Calculated properties

Crystal & Symmetry & Case & Method & Calculated direct band gap [eV] & lab value \\
\hline
GaAl$_{2}$N$_{3}$ & No. 119 & - & GW (G0W0@PBEsol) & 4.747 & GaAl2N3 (alloy, P63mc): band gap 4.87 eV (film, optical transmittance and reflectance) \\
KAlSbH & R3m & -1% biaxial strain in the (0001) plane & HSE06 & 2.763 & - \\